Compound  Symmetry  Case  Functional  Remark  Result  experimental value
AlGa<sub>3</sub>AsSb<sub>3</sub>  No. 25  -  HSE12  -  calculated band-gap energy 1.07 eV  -
SrGa6  P4/mmm  -  LDA  doubtful: it includes the strain energy of another functional's geometry  heat of formation -0.28 eV/atom  -
BaMgC<sub>2</sub>O<sub>6</sub>  No. 148  -  HSEsol  -  average volume per atom 11.9 Å³ per atom  BaMgC2O6 (R32): volume 12.19 Å³/atom (diffraction)
wurtzite lithium iodide  -  -  PBEsol  -  lowest optical phonon frequency at Γ (imaginary shown as negative) 29.18 cm-1  -
ZrW<sub>2</sub>C  No. 194  -  optB88-vdW  -  mean density of states in a window of roughly ±0.2 eV centred on E<sub>F</sub> 0.733 states/eV per atom  -
CoIrGe<sub>2</sub>  No. 26  -  r2SCAN  -  calculated density 11.75 g cm⁻³; mean nearest-neighbour distance 2.371 angstrom; a 3.178 angstrom; lattice parameter b 6.323 angstrom; lattice constant c 5.578 angstrom; ⟨d⟩ from the Co site to its 6 NNs 2.389 angstrom  -
CaZn<sub>2</sub>Si<sub>2</sub>  No. 139  -  PBEsol  -  average volume per atom 17.5 Å³ per atom  -
Hg<sub>2</sub>Zn<sub>2</sub>SSe<sub>3</sub>  No. 160  -  LDA+U  -  calculated band-gap energy 0.00 eV  -
LaAg<sub>2</sub>Al<sub>2</sub>  No. 139  -0.75% biaxial strain in the (110) plane  r2SCAN  -  average volume per atom 21.4 Å³ per atom  -
Ba<sub>2</sub>SrSc<sub>4</sub>O<sub>9</sub>  No. 166  -  rigid-ion Morse (force field)  -  average volume per atom 14.5 Å³ per atom  -
Al<sub>3</sub>PSb<sub>2</sub>  No. 119  at 3 GPa  PET-OMat-S (machine-learned potential)  -  average lattice thermal conductivity at room temperature 21.76 W/(m·K); κ<sub>L</sub> perpendicular to c at room temperature 24.31 W/(m·K); mean κ<sub>lat</sub> of the monoisotopic crystal at room temperature 22.02 W/(m·K)  -
SnGeSiO<sub>6</sub>  No. 149  -4.5% biaxial strain in the (0001) plane  r2SCAN+D3(BJ)-ATM  -  lowest optical phonon frequency at Γ (imaginary shown as negative) 233.4 cm-1; ε<sub>∞</sub> (isotropic average) 3.653; n<sub>∞</sub> (orientational average) 1.911; birefringence n<sub>∥</sub> − n<sub>⊥</sub> relative to the optic axis 0.022  -
PdPtSi<sub>2</sub>  No. 26  -  BEEF-vdW  -  heat of formation -0.52 eV/atom  -
Tl<sub>2</sub>Se<sub>5</sub>  No. 87  -  r2SCAN  -  hole conductivity effective mass (directional harmonic mean) 0.608 m_0; G<sub>VRH</sub> 13.82 GPa; Young's modulus (Voigt–Reuss–Hill average) 33.68 GPa; single-crystal elastic constant C11 41.36 GPa; single-crystal elastic constant C12 -0.73 GPa  -
SrNiRuGe2  I-4m2  -1.5% biaxial strain in the (001) plane  PBEsol  -  average volume per atom 17.8 Å³ per atom  -
CsCo2P2  I4/mmm  -0.8% uniaxial strain along [001]  PBEsol  -  lowest optical phonon frequency at Γ (imaginary shown as negative) 77.54 cm-1  -
Ba<sub>2</sub>P  No. 225  -  PET-OMat-S (machine-learned potential)  without LO-TO splitting  top zone-centre optical mode 169 cm-1  -
CaPb<sub>2</sub>SnTe<sub>4</sub>  No. 123  +2.4% biaxial strain in the (001) plane  r2SCAN  -  lattice strain perpendicular to the (001) planes -0.353 %  -
Zr<sub>3</sub>ScAu<sub>4</sub>  No. 107  -  HSE06  -  mean density of states in a window of roughly ±0.2 eV centred on E<sub>F</sub> 0.465 states/eV per atom  -
Ga<sub>2</sub>IBr<sub>3</sub>  No. 8  -  rVV10  -  effective mass of electrons 0.31 m_0  -
In<sub>3</sub>GaAs<sub>4</sub>  No. 38  -  PET-MAD-S 1.6+D3(BJ) (machine-learned potential)  -  average lattice thermal conductivity at room temperature 15.15 W/(m·K); mean κ<sub>lat</sub> of the monoisotopic crystal at room temperature 15.19 W/(m·K)  Ga0.25In0.75As (alloy, F-43m): thermal conductivity 0.08 W/(cm K), or 8 W/(m K) (polycrystal, 300 K)
Sr<sub>2</sub>Pd<sub>2</sub>Au<sub>2</sub>Si<sub>3</sub>Ge  No. 5  -  PBEsol  -  mean density of states in a window of roughly ±0.4 eV centred on E<sub>F</sub> 0.444 states/eV per atom; G<sub>VRH</sub> 43.15 GPa; Young's modulus (Voigt–Reuss–Hill average) 113.0 GPa; ω<sub>max</sub>(Γ) of the simulation cell 350.8 cm-1; formation energy referenced to the I-4m2 phases of SrPdAuSi<sub>2</sub> and SrPdAuGe<sub>2</sub> -1.825 meV atom⁻¹; Poisson's ratio (Hill) 0.309  -
BaPdO<sub>3</sub>  No. 148  -  r2SCAN  -  average volume per atom 15.4 Å³ per atom  -
TiTaCu  No. 129  at 3 GPa  SevenNet-l3i5 (machine-learned potential)  -  average volume per atom 15.6 Å³ per atom  -